Simulation summary

1. cubic NiSi2 (space group Fm-3m): RPBE on r2SCAN geometries enthalpy of formation -0.31 eV/atom [measured: formation enthalpy = -87.7 kJ/mol (thermochemical value of Oelsen and Samson-Himmelstjerna)]